Simulation summary

MACE-MPA-0 (machine-learned potential) gives As2Te2Se [Immm] a heat of formation of 0.0 eV/atom.
DFT (PBEsol) predicts that MgZnCd5Te7 [Cm, #8] (at 1 GPa) (remark: without LO-TO splitting) has a top zone-centre optical mode of 262 cm⁻¹.
LMBJ gives beta-CuAlO2 a conduction-band effective mass of 0.66 m₀.
HISS gives CdO [Fm-3m] (+1.2% biaxial strain in the (001) plane) a volume per atom of 13 Å3/atom. When unstrained CdO (Fm-3m) is measured, the volume is 12.94 Å³/atom (diffraction).